Calculated properties

- CaSrZn₂Sn₂ (space group P3̄m1), lattice fixed to that of BaSrZn₂Sn₂: DFT-r2SCAN mean NN distance 2.985 Å, average distance from the Ca site to its 12 nearest neighbors 3.515 Å
- Cu₂CoGeTe₄ (space group I4̄2m): DFT-r2SCAN (remark: not the ground state) magnetization M 0.34 μB per atom
- Ti₃WAl₂ (space group P4/mmm): DFT-r2SCAN density of states N(E) averaged over approximately E_F ± 0.2 eV 0.589 states/eV per atom
- K₂LiGaF₆ (space group Fm3̄m), at 10 gigapascals: DFT-HSE06 cell volume per atom 11.2 Å3/atom
- TiNbRu₂Co₂ (space group Imm2): DFT (LDA) density of states N(E) averaged over approximately E_F ± 0.2 eV 1.246 states/eV per atom
- C20H8N2S4 (space group P21): rVV10 d_min(S–first shell) 1.738 Å, maximum first-shell S–neighbour separation r_max 1.746 Å
- VCr₇ (space group I4/mmm), at 2 gigapascals: optB88-vdW density of states N(E) averaged over approximately E_F ± 0.2 eV 0.634 states/eV per atom
- C₂₀H₁₈ (space group C2), under biaxial strain of +3.6% in the (001) plane, other dimensions fixed: rVV10 (remark: doubtful) conduction-band effective mass 4.18 m_e
- MoN (space group P6₃/mmc), strained +3% in shear between [0001] and [112̄0]: HSE12 calculated bandgap energy 0.00 eV; vs observed: unstrained MoN (P63mc): band gap 0 eV (a metal, no gap)
- MgZnSe2 (space group P-6m2), +3% uniaxial strain along [0001]: DFT (LDA) minimum optical phonon frequency ω_min at the Γ point (imaginary modes negative) -115.2 1/cm
- TaNbC2 (space group P-3m1): DFT-r2SCAN (remark: doubtful) density of states N(E) averaged over approximately E_F ± 0.2 eV 0.488 states/eV per atom
- Mg₇Zn (space group P6̄m2): HSE12s calculated bandgap energy 0.00 eV
- BaSrBi₄O₁₂ (space group C2/m), under biaxial strain of +1.6% in the (001) plane, other dimensions fixed: DFT-r2SCAN strain-induced change in total energy 3.981 meV atom⁻¹, avg. in-plane stress (+ = tension) 2.662 GPa
- Ga₄AlInN₆ (space group R3), (112̄0)-plane biaxial strain: +2%: DFT-HSE06 out-of-plane strain normal to (112̄0) -1.256 %
- TiMo₂ (space group Fd3̄m): MACE-MPA-0 (machine-learned potential) cell volume per atom 16.7 Å3/atom
- SiSn (space group F-43m), +1.5% biaxial strain in the (111) plane: DFT-PBEsol (remark: doubtful: differences from other cells or methods may come from unequal k-meshes, smearings or other settings; without LO-TO splitting) highest optical phonon frequency at Γ 337 1/cm